formula & space group & case & theory & remark & volume per atom [Å3/atom] & experiment \\
\hline
orthorhombic intermetallic AgAu$_2$ & #71 & - & LDA & - & 17 & - \\
Mn2PI & R-3m & - & PBEsol & not the ground state & 17 & - \\
trigonal AgInBr$_2$ (silver indium bromide) & #164 & +1.5% isotropic strain within the (0001) plane & MACE-MPA-0 (machine-learned potential) & - & 31 & - \\
monoclinic TiVO$_4$ (titanium vanadium oxide) & #14 & - & SevenNet-0 (machine-learned potential) & - & 11 & - \\
tetragonal ZrO$_2$ (zirconium oxide) & #137 & -1.5% isotropic strain within the (110) plane & rigid-ion Morse (force field) & doubtful & 11 & unstrained ZrO2 (P42/nmc): volume 11.13 Å³/atom (diffraction) \\
CdSnP2 & R3m & - & LDA & - & 25 & - \\
trigonal Al$_3$NSb$_2$ & #156 & -2.4% isotropic strain within the (0001) plane & MACE-MPA-0 (machine-learned potential) & doubtful: it relaxed to a cell whose proportions differ from the given one's by over 8% & 21 & - \\
monoclinic CoPt$_3$GeSi$_3$ & #6 & -1% isotropic strain within the (001) plane & r2SCAN & - & 14 & - \\
tetragonal Zn$_3$Sb$_2$ (zinc antimonide) & #137 & - & SevenNet-0 (machine-learned potential) & - & 26 & - \\
tetragonal Cs$_3$CrF$_7$ (cesium chromium fluoride) & #127 & - & PBE+U & - & 21 & volume 19.99 Å³/atom (diffraction) \\
orthorhombic ordered Sc$_{0.75}$Al$_{0.25}$N & #65 & - & PBE & - & 11 & - \\
trigonal ordered MgS$_{0.875}$Se$_{0.125}$ & #156 & - & PET-OMAD-S (machine-learned potential) & - & 23 & - \\